DFT results

compound	space group	experiment	method	remark	result
Ti2Re	P-3m1	-	r²SCAN	-	crystallographic density Dx 10.01 g cm⁻³; cohesive energy 5.98 eV per atom; total DOS at the Fermi energy 0.85 per eV per atom
TlYSe2	P63/mmc	-	r2SCAN+rVV10	-	magnetization M 0.00 Bohr magnetons per atom
Al2O3	Pbcn	Al2O3 (R-3c): static permittivity = 9.4 (alumina substrate ceramic)	GGA-PBEsol	-	low-frequency dielectric constant 12.2
ZrCu	Pm-3m	ZrCu (amorphous): density = 7.3 g/cm³ (melt-spun metallic glass ribbon)	GGA-PBE	-	crystallographic density Dx 7.33 g cm⁻³; energy relative to the most stable decomposition products 52 meV per atom; cohesive energy 4.98 eV per atom; total DOS at the Fermi energy 1.33 per eV per atom
LiPtAg	F-43m	-	r²SCAN	-	cell volume per atom 19.1 Å³/atom
LiHfPd2	Fm-3m	-	r2SCAN, for the best-conducting or the mean polarisation	above a zero of ε1 at 2.09 eV that is too damped to count	lowest plasmon energy for the most conductive or the average polarisation 11.01 eV
Ga2GeO5	P-1	Ga2GeO5 (Pnnm): density = 4.98 g/cm³	r²SCAN	-	crystallographic density Dx 5.74 g cm⁻³; energy relative to the most stable decomposition products 12 meV per atom; cohesive energy 4.94 eV per atom
CoHg2	P4/mmm	-	r²SCAN	-	magnetization M 0.00 Bohr magnetons per atom
K2NaMgP	P4/nmm	-	r2SCAN+rVV10	-	magnetization M 0.00 Bohr magnetons per atom
Pd3Be2	I4/mmm	-	phonons alone in PBEsol, at 300 K	-	300 K mean free path of conduction electrons 24.1 nm
Cs2HfF6	Fm-3m	-	PBE0	-	magnetization M 0.00 Bohr magnetons per atom
GaSi3P	Pmn21	-	r²SCAN	-	theoretical smallest direct band-gap energy Eg,dir 1.11 eV
Sr2Bi	I4/mmm	volume = 36.98 Å³/atom (diffraction)	r2SCAN+rVV10	-	cell volume per atom 38.7 Å³/atom
KAg3O2	Ibam	-	r²SCAN	-	ΔEf -0.51 eV per atom
InBr	Cmcm	smallest direct gap = 2.33 eV (2 K, polarised reflection)	HSE	-	theoretical smallest direct band-gap energy Eg,dir 1.68 eV
ThB2C	Pmma	-	r²SCAN	-	electrical resistivity at 300 K 16.1 micro-ohm cm
Na2HfSe3	P-31m	-	r2SCAN+rVV10	-	crystallographic density Dx 5.43 g cm⁻³; energy relative to the most stable decomposition products 28 meV per atom; cohesive energy 4.34 eV per atom
KAgO2	Cmcm	-	the Bethe-Salpeter equation (on r2SCAN's bands)	-	S1 exciton binding energy (BSE) 1.792 eV; singlet–triplet exchange splitting of the lowest exciton 437.1 meV
anti-La2O3-type Mg3Sb2	-	hole mass = 0.57 m_e (approximate)	r2SCAN+rVV10	-	maximum eigenvalue of the hole effective-mass tensor 1.08 m₀; splitting between the top two valence bands at the VBM 0.42 eV; minimum energy separation to the next conduction band for states near the CBM 0.95 eV; minimum splitting between the top two valence bands near the VBM 0.33 eV; limited DOS effective mass of electrons 0.69 m₀
BaO	P4/nmm	BaO (NaCl type, Fm-3m): smallest direct gap = 3.98 eV (single crystal, 2 K, direct gap at X point)	HSE	-	theoretical smallest direct band-gap energy Eg,dir 4.90 eV
V2Ga5	P4/mbm	volume = 15.47 Å³/atom (diffraction)	r²SCAN	-	cell volume per atom 15.4 Å³/atom
PaBO4	I41/amd	-	r²SCAN	without LO-TO splitting	maximum zone-center phonon frequency (no LO-TO splitting) 870 cm-1
anatase HfO2	I41/amd	-	r²SCAN	-	magnetization M 0.00 Bohr magnetons per atom
CsAuO	I4/mmm	-	r²SCAN	-	optical permittivity ε_opt 3.76; frequency of the softest optical mode at the Brillouin-zone center 31 cm-1; highest Γ-point phonon frequency including LO–TO splitting 559 cm-1